First-principles data

Calculations on RuTaO$_{5}$ (Pbam) with DFT-r2SCAN yield a gain of the lowest order found, collinear or not, over the try's own of 0.0 meV per magnetic atom, a gain of a non-collinear order with the crystal held of 0.0 meV per magnetic atom, a gain of a non-collinear order over the lowest collinear one of 0.0 meV per magnetic atom, a gain of a non-coplanar order over the lowest flat or collinear one of 0.0 meV per magnetic atom, a lead of the lowest order, collinear or not, over parallel spins of 77 meV per magnetic atom and a magnetisation with spins free to turn of 0.00 T.

Calculations on MnF$_{4}$ (Cmce) with r2SCAN+U yield a formation energy of -2.38 eV per atom. In the lab, MnF4 (phase not stated) shows a formation enthalpy of -1108 kJ/mol (298 K).

Calculations on KCN (P6$_{3}$mc) with a fit to the RPA's screening (on r2SCAN's bands) yield an inverse range of the screening of 1.25 Å⁻¹.

With HSEsol, we obtain for NaBaP (P63/mmc) a volume of 27.6 Å³ per atom. In experiments on NaBaP (P-62m), the volume is 28.37 Å³/atom (diffraction).

Calculations on AcAgAlNbO6 (R3) with DFT-r2SCAN yield a volume of 11.9 Å³ per atom.

With DFT-r2SCAN, we obtain for the (112) surface of GaVO4 (I-4) a surface energy of 0.71 J/m².

With DFT-r2SCAN, we obtain for Fe$_{5}$N (P2/m) a formation energy of -0.06 eV per atom.

With r2SCAN+rVV10, we obtain for ZnSnAs$_{2}$ (R3m) a net magnetic moment of 0.00 μB per atom.

Calculations on FeNb3Se8 (P-3m1) with r2SCAN+rVV10 yield a density of 6.04 g/cm³, a cohesive energy of 4.68 eV/atom and a states at Fermi level of 0.464 per eV per atom.

With DFT-r2SCAN, we obtain for TiCr$_{3}$Al$_{2}$ (P$\bar{3}$m1) a formation energy of -0.16 eV per atom.

With DFT-r2SCAN, we obtain for Sc$_{2}$Ir$_{5}$Si$_{2}$B (P4/mbm) a net magnetic moment of 0.00 μB per atom.

With r2SCAN+U, we obtain for Cu$_{3}$PdO$_{4}$ (Pmmm) a density of 6.65 g/cm³, an energy above competing phases of 28 meV/atom and a states at Fermi level of 0.19 per eV per atom.